Calculations on Pd3S in Cmcm with r2SCAN meta-GGA yield a cell volume per atom of 15.8 Å³/atom.
With r2SCAN meta-GGA, we obtain for CaY3CuAu3Si4 in P-6m2 a cell volume per atom of 20.5 Å³/atom.
With r2SCAN meta-GGA, we obtain for Mg29Hf6BiN4 in P3m1 a cell volume per atom of 20.7 Å³/atom.
Calculations on CaZn(SO4)2 in C2/m with HSE06 hybrid DFT yield a cell volume per atom of 12.6 Å³/atom.
Calculations on Zn12As7Te2 in Cm with r2SCAN meta-GGA yield a cell volume per atom of 21.9 Å³/atom.
Calculations on NaIn2Ga in Pnma with r²SCAN+rVV10 yield a cell volume per atom of 23.6 Å³/atom.
Calculations on HfTi3C2S3 in R3m with r2SCAN meta-GGA yield a cell volume per atom of 14.9 Å³/atom.
Calculations on Zr3Al6Ge in Cmmm with r2SCAN meta-GGA yield a cell volume per atom of 18.1 Å³/atom.
With HSEsol, we obtain for CdZn3Te4 in P-43m a cell volume per atom of 29.4 Å³/atom.
With r2SCAN meta-GGA, we obtain for ScRh3Ge2 in P63/mmc a cell volume per atom of 15.1 Å³/atom.
Calculations on CaRuO4 in Pbcn with r2SCAN meta-GGA yield a cell volume per atom of 13.2 Å³/atom.
With r2SCAN meta-GGA, we obtain for HfTa2B2C2 in P63/mmc a cell volume per atom of 10.6 Å³/atom.
With r2SCAN meta-GGA, we obtain for B3C3N2 in P-6m2 a cell volume per atom of 9.9 Å³/atom.
Experiment gives La2Si2O7 (P-1) a volume of 13.17 Å³/atom (diffraction). With r2SCAN meta-GGA, we obtain for La2Si2O7 (lanthanum disilicate) in P21/m a cell volume per atom of 14.8 Å³/atom.
With r2SCAN meta-GGA, we obtain for ZrRuB in P-62m a cell volume per atom of 13.3 Å³/atom.
Experimentally, K2Si4O9 (P63/m) has a volume of 12.00 Å³/atom (diffraction). Calculations on K2Si4O9 (potassium tetrasilicate) in P-1 with r2SCAN meta-GGA yield a cell volume per atom of 17.4 Å³/atom.
With r2SCAN meta-GGA, we obtain for W3P in I-42m a cell volume per atom of 14.5 Å³/atom.
Calculations on CaO2 (calcium peroxide) in C2 (nonmagnetic calculation) with r2SCAN meta-GGA yield a cell volume per atom of 12.5 Å³/atom.
With r²SCAN+rVV10, we obtain for BaPb3 in Pm-3m (nonmagnetic calculation) a cell volume per atom of 32.6 Å³/atom.
Calculations on Nb16InPbSi6C8 in P-62m with r2SCAN meta-GGA yield a cell volume per atom of 14.5 Å³/atom.
Calculations on BaAg2SiS4 in I-42m with HSE06 hybrid DFT yield a cell volume per atom of 23.3 Å³/atom.
Calculations on AgCd30CmTe24S8 in Cm with r²SCAN+rVV10 yield a cell volume per atom of 31.9 Å³/atom.
Calculations on NaTlAg3Bi3Cr16O56 in I4 with r2SCAN meta-GGA yield a cell volume per atom of 14.6 Å³/atom.
Calculations on Cs2NiTe2S in P-1 with r²SCAN+rVV10 yield a cell volume per atom of 34.2 Å³/atom.
With r²SCAN+rVV10, we obtain for In16Ga3Sb25 in P3m1 (nonmagnetic calculation) a cell volume per atom of 33.1 Å³/atom.
With r²SCAN+rVV10, we obtain for CsNb3Sn5 in P6/mmm a cell volume per atom of 25.3 Å³/atom.
Calculations on HgMo7Si14N28 in P-6 with r2SCAN meta-GGA yield a cell volume per atom of 13.9 Å³/atom.
With r2SCAN meta-GGA, we obtain for TbNi3B2 in P6/mmm a cell volume per atom of 11.1 Å³/atom.
With r2SCAN meta-GGA, we obtain for Ti2Nb2W2HgBi in Cmcm a cell volume per atom of 19.3 Å³/atom.
In experiments on VO(AsO4) (P21/c), the volume is 11.92 Å³/atom (298 K, diffraction). Calculations on VO(AsO4) in P4/n with r²SCAN+D4 yield a cell volume per atom of 11.9 Å³/atom.
Calculations on Mg6Zr2C in P-3m1 with r2SCAN meta-GGA yield a cell volume per atom of 21.2 Å³/atom.
Calculations on Pt2FeGa in P21 with r2SCAN meta-GGA yield a cell volume per atom of 14.7 Å³/atom.